{"formula": "BSi2As", "sg": "I-42d", "case": "+1% (100) biaxial strain, out-of-plane dimension fixed", "xc": "r2SCAN meta-GGA", "remark": "without LO-TO splitting", "highest zone-center phonon [cm-1]": 735}
{"formula": "Sr4CaO5", "sg": "I4/m", "xc": "r²SCAN+D3(BJ)", "static dielectric constant": 18.3}
{"formula": "ZrGeS3Te", "sg": "P3m1", "case": "on the lattice of ZrSnS3Te", "xc": "HSE06 hybrid DFT", "density of states within about 0.2 eV of the Fermi level [states/eV per atom]": 0.135}
{"formula": "Sc2S3", "sg": "C2/c", "xc": "evGW@r²SCAN", "calculated band gap [eV]": 3.01, "observed": "Sc2S3 (Fddd): band gap 2.53 eV (powder, diffuse reflection spectroscopy)"}
{"formula": "ZrVSn", "sg": "P4/nmm", "xc": "HISS+SOC", "calculated band gap [eV]": 0.00}
{"formula": "ZrTaFeAl3", "sg": "R3m", "xc": "AM05", "formation energy [eV/atom]": -0.38}
{"formula": "Bi2Ge2O7", "sg": "C2/m", "case": "P = 12 GPa", "xc": "DFT (PBEsol)", "lowest optical phonon at the zone centre (negative if imaginary) [cm⁻¹]": 50.66, "mean electronic relative permittivity": 5.509, "long-wavelength refractive index (mean over directions)": 2.347}
{"formula": "CaLa2Zn", "sg": "P4/mmm", "case": "-0.8% equibiaxial strain in (100)", "xc": "PBEsol+D3(BJ)", "density of states within about 0.2 eV of the Fermi level [states/eV per atom]": 0.887, "mean Fermi velocity [10⁵ m/s]": 2.695, "energy relative to the unstrained cell [meV/atom]": 0.542, "mean in-plane stress, positive in tension [GPa]": -0.335}
{"formula": "RhCu3", "sg": "Pmm2", "xc": "AM05", "formation energy [eV/atom]": 0.07}
{"formula": "ordered NaIn0.5Ga0.5Te2", "sg": "I-42m", "xc": "rSCAN", "remark": "doubtful: it includes the strain energy of another functional's geometry", "formation energy [eV/atom]": -0.68}
{"formula": "Rh5Sb3", "sg": "Cmmm", "xc": "r2SCAN meta-GGA", "density [g/cm³]": 11.13, "mean distance to the nearest neighbour [Å]": 2.671, "lattice constant a [Å]": 7.308, "lattice constant b [Å]": 8.668, "lattice constant c [Å]": 4.144, "mean distance from the Sb site to its first shell of neighbours [Å]": 2.852}
{"formula": "1T-PdSe2", "sg": "P-3m1", "case": "+2% uniaxial strain along [0001]", "xc": "DFT-LDA", "lowest optical phonon at the zone centre (negative if imaginary) [cm⁻¹]": 119.7}
{"formula": "SrCu2O2", "sg": "I41/amd", "xc": "HSE06 hybrid DFT", "calculated smallest direct gap [eV]": 3.188, "observed": "band gap 3.3 eV (tetragonal, direct)"}
{"formula": "Mg3Sc3Zn2Al", "sg": "P-62m", "xc": "MS0", "volume [Å³/atom]": 20.2}
{"formula": "LaZnSi", "sg": "Imma", "xc": "MACE-MPA-0 (machine-learned potential)", "lowest optical phonon at the zone centre (negative if imaginary) [cm⁻¹]": 80.26}
{"formula": "Al2Te3Se2", "sg": "Cm", "xc": "DFT (PBEsol)", "mean electronic relative permittivity": 13.68, "long-wavelength refractive index (mean over directions)": 3.699}
{"formula": "Sr5BaO6", "sg": "C2/m", "xc": "rigid-ion Morse (force field)", "bulk modulus [GPa]": 72}
{"formula": "Cs2MgPbSeS3", "sg": "Cm", "xc": "DFT (PBEsol)", "remark": "doubtful", "mean electronic relative permittivity": 5.292, "long-wavelength refractive index (mean over directions)": 2.300}
{"formula": "PbBi2SnO6", "sg": "R3", "xc": "HSE06 hybrid DFT", "calculated smallest direct gap [eV]": 3.552}
{"formula": "Al3B2As5", "sg": "I-4m2", "xc": "PET-MAD-S 1.6 (machine-learned potential)", "formation energy [eV/atom]": -0.23}
{"formula": "YAgGe", "sg": "P63mc", "xc": "r2SCAN meta-GGA", "volume [Å³/atom]": 21.1}
{"formula": "La2ScAlO6", "sg": "P-6m2", "xc": "DFT (PBEsol)", "volume [Å³/atom]": 17.4}
{"formula": "CaMnCr4Se8", "sg": "F-43m", "case": "+0.5% uniaxial strain along [111]", "xc": "r²SCAN+rVV10", "largest spin moment on one atom [μB]": 4.473}
{"formula": "MnCo3Ga4", "sg": "P4/mmm", "case": "+1% uniaxial strain along [001]", "xc": "HSE06 hybrid DFT", "density of states within about 0.2 eV of the Fermi level [states/eV per atom]": 0.296, "spin polarisation near the Fermi level [%]": -27.02, "largest spin moment on one atom [μB]": 4.239, "energy relative to the unstrained cell [meV/atom]": 0.887, "uniaxial stress, positive in tension [GPa]": -1.344}